Computed values

Calculations on Ca2BiSb2 [Immm, No. 71] with LDA yield a mean density of states in a window of roughly ±0.2 eV centred on E_F of 0.408 states/eV per atom. With PBEsol, we obtain for NbWRuC [P-6m2, No. 187] a softest optical mode frequency at q = 0 (negative if unstable) of 52.45 1/cm, an ab-plane electron-phonon resistivity at 300 K of 29.06 μΩ cm, a phonon-limited resistivity along the c axis at 300 K of 51.66 μΩ cm, an electron-phonon mass enhancement parameter λ of 0.664 and a conduction-electron mean free path at 300 K of 3.116 nm. Calculations on In3GaSe4 [R3m, No. 160] (+1.5% (0001) biaxial strain) with rVV10 yield a volume per atom of 29.9 Å³ per atom. Calculations on ScCuSi [P63/mmc, No. 194] (-1.6% (0001) biaxial strain) with rSCAN yield a mean density of states in a window of roughly ±0.2 eV centred on E_F of 0.415 states/eV per atom, an energy difference ΔE with respect to the unstrained lattice of 6.579 meV/atom and a half-trace of the in-plane stress tensor (compression negative) of -3.939 GPa. Calculations on ZrS2 [P63mc] with HSE06+D3 yield a calculated direct band gap of 2.571 eV. With HSE06, we obtain for V5Ni [Cmmm, No. 65] a softest optical mode frequency at q = 0 (negative if unstable) of 126.8 1/cm. Calculations on hexagonal delafossite ScCuO2 with HLE17 yield a calculated VBM–CBM gap of 3.00 eV. In the lab, ScCuO2 (3-layer polytype, R-3m) shows an optical gap of 3.88 eV (powder, UV-vis absorption spectra). Calculations on MoTlOCl4 [C2, No. 5] (-1.5% (100) biaxial strain) with optB86b-vdW+U yield a net spin moment of 0.14 μ_B/atom. Calculations on Ir2GaAl [P4/mmm, No. 123] with PET-OMAD-S (machine-learned potential) yield a C44 of 107.8 GPa, a Poisson's ratio ν_H in the Hill approximation of 0.325, a polycrystalline P-wave velocity of 4.832 km s⁻¹, a v_t (polycrystal) of 2.462 km s⁻¹ and an elastic Debye temperature θ_D of 344.6 K. Calculations on PbLa2SnO6 [R3, No. 146] with MACE-MPA-0+D3(BJ) (machine-learned potential) yield a G_H of 32.02 GPa, an E_Hill of 87.15 GPa, a C11 of 183.0 GPa, a C12 of 117.3 GPa, a C13 of 82.13 GPa and a C33 of 97.89 GPa. Calculations on Au (uniaxial [001] strain of +3%) with r2SCAN yield an electrical resistivity at 300 K of 3.0 μΩ cm. Experiment gives unstrained Au (Fm-3m) a resistivity of 2.3 μΩ cm (bonding wire). With r²SCAN+D3(BJ)-ATM, we obtain for NaBiTi2O6 [C2/m, No. 12] a calculated VBM–CBM gap of 3.12 eV. Measurements on Na0.5Bi0.5TiO3 (alloy, R3c) find an optical gap of 3.03 eV (ceramic, UV-visible). Calculations on hexagonal SrAl2O4 [P6322, No. 182] with HSE06 (remark: without LO-TO splitting) yield an ω_max(Γ) of 1033 1/cm. With PBEsol, we obtain for V7Cr [I4/mmm, No. 139] (+3% (001) biaxial strain) (remark: without LO-TO splitting) an ω_max(Γ) of 287 1/cm. Calculations on Ga5P4Sb [Imm2, No. 44] with GFN1-xTB (tight binding) yield a bulk elastic modulus of 66 GPa. Calculations on TlSe-type TlInTe2 (at p = 4.5 GPa) with r2SCAN yield a softest optical mode frequency at q = 0 (negative if unstable) of 33.82 1/cm, an isotropic average of the lattice thermal conductivity tensor at 300 K of 1.215 W m⁻¹ K⁻¹, a κ_lat ⊥ c at 300 K of 0.907 W m⁻¹ K⁻¹, a lattice thermal conductivity κ_L along c at 300 K of 1.829 W m⁻¹ K⁻¹ and a κ_l,avg (300 K, no isotope scattering) of 1.221 W m⁻¹ K⁻¹. Experimentally, TlInTe2 (I4/mcm) at ambient pressure has a thermal conductivity of 0.5 W/(m K) (295 K) and a thermal conductivity of 0.46 W/(m K) (303 K, lattice part). Calculations on Mg4S2SeTe [Amm2] with PBEsol (remark: without LO-TO splitting) yield an ω_max(Γ) of 332 1/cm. Calculations on TiRuTe [F-43m] (on the lattice of ZrRuTe) with WC yield a calculated direct band gap of 0.708 eV. Calculations on Cd2Si2AsN3 [C2, No. 5] with HISS yield a CBM effective mass of 0.23 m_e. Calculations on W2NbIr [P42/mmc, No. 131] (at the lattice parameters of Ta2NbIr) with r2SCAN yield an average distance from each atom to its closest neighbor of 2.640 Å and an average W-site bond length (14 nearest neighbors) of 2.987 Å. With PBEsol, we obtain for Cd4Cu4S7Se [P3m1, No. 156] a ΔE_f of -0.33 eV/atom. Calculations on Cs5CuO2Te [P4/mmm, No. 123] with r2SCAN yield a calculated VBM–CBM gap of 0.94 eV. With PBEsol, we obtain for Hf2C [Fd-3m, No. 227] a volume per atom of 16.1 Å³ per atom. Calculations on Rb2CsKAg4Te4 [C2/m, No. 12] with AM05 yield a harmonic average of the effective mass of holes over crystal directions of 0.120 m_e.